DFT results

1. B2 RuV, under uniaxial strain of +1.2% in the [111] direction: r2SCAN meta-GGA mean atomic volume 13.4 Å³/atom; vs measured: unstrained RuV (Pm-3m): volume 13.50 Å³/atom (diffraction)
2. Ga2SeTe2 [Imm2]: PET-OMAD-S+D3(BJ) (machine-learned potential) mean atomic volume 26.9 Å³/atom
3. WOCl2 [C2/m]: r²SCAN+rVV10 mean atomic volume 18.9 Å³/atom
4. ZrAg3F7 [R3m]: PET-MAD-S 1.6 (machine-learned potential) mean atomic volume 14.1 Å³/atom
5. MgTi4SiC2 [P-6m2]: r2SCAN meta-GGA mean atomic volume 14.1 Å³/atom
6. ZrAl2BaO6 [P21/c], (001) in-plane biaxial strain of -2.4%: rigid-ion Morse (force field) mean atomic volume 13.0 Å³/atom
7. Zr2FeSi2 [C2/m]: MACE-MPA-0 (machine-learned potential) mean atomic volume 16.0 Å³/atom
8. A15 Nb: mBEEF mean atomic volume 18.0 Å³/atom; vs measured: Nb (Im-3m): volume 17.98 Å³/atom (diffraction)
9. Pd2Si [P-62m], (10-10) in-plane biaxial strain of -2%: HISS mean atomic volume 13.7 Å³/atom; vs measured: unstrained Pd2Si (P-62m): volume 13.94 Å³/atom (diffraction)
10. Ni3Ti-type Pt3Ti, (0001) in-plane biaxial strain of +1%: r2SCAN meta-GGA mean atomic volume 15.3 Å³/atom; vs measured: unstrained Pt3Ti (P-3m1): volume 14.61 Å³/atom (diffraction)
11. HfAu3NaTe4 [P-43m]: rMS-RPBEl mean atomic volume 31.1 Å³/atom
12. Al2Cu3Ni2Nb [P3m1]: SevenNet-0 (machine-learned potential) mean atomic volume 13.5 Å³/atom
13. Nb5Mn2 [I4/mmm]: SevenNet-0 (machine-learned potential) mean atomic volume 16.3 Å³/atom
14. C4O2S4 [P21/c]: MACE-MPA-0+D3(BJ) (machine-learned potential) mean atomic volume 17.4 Å³/atom; vs measured: volume 17.27 Å³/atom (293 K, diffraction)
15. AgZrMg [P4/nmm]: PET-OMat-S (machine-learned potential) mean atomic volume 20.8 Å³/atom
16. Au5Co [C2/m]: r2SCAN meta-GGA (remark: doubtful: the cell may not be fully relaxed) mean atomic volume 16.7 Å³/atom